Compound; Symmetry; System; Functional; Average volume per atom [Å³/atom]; experimental value
LiNbOsGe; F-43m; -; HSE03; 14.2; -
Cs₃PS₃; R3m, No. 160; uniaxial strain ε = -0.75% along [11̄00]; TM; 32.3; -
SrPt₄Ag; F4̄3m, No. 216; -; MS-B86bl; 18.3; -
Fe₃Pt₂Pd; P4/mmm, No. 123; -; PET-OMat-S (machine-learned potential); 13.9; -
MnPdNi₁₀; C2/m, No. 12; -; HSEsol; 11.3; -
Al₃NP₂; P3m1, No. 156; under 20 GPa; optB88-vdW; 15.0; -
Ba₂CN₂Br₂; C2/m, No. 12; -1.5% equibiaxial strain in (001); r2SCAN+D4; 26.4; -
Ca2PtAu; Amm2; -; PBEsol; 23.3; -
CdHfN₂; R3̄m, No. 166; -; LDA; 14.3; -
ScZrRuRh; F-43m; -; mBEEF; 16.9; -
alpha-As2Te3; C2/m; -; SevenNet-l3i5+D3(BJ) (machine-learned potential); 27.5; volume 28.45 Å³/atom (diffraction)
wurtzite CdSe; P6₃mc, No. 186; +2% equibiaxial strain in (101̄0); PBEsol+D3; 27.5; unstrained CdSe (P63mc): volume 28.05 Å³/atom (diffraction)
In₂GeTe; I4̄2d, No. 122; -; vdW-DF-cx; 33.3; -
NaHS; I4/m, No. 87; -; SCAN0; 17.2; -
BaPd₂; P6/mmm, No. 191; -; LDA; 24.2; -
In₂Al₂SeTe₃; P3m1, No. 156; -; r2SCAN+rVV10; 31.8; -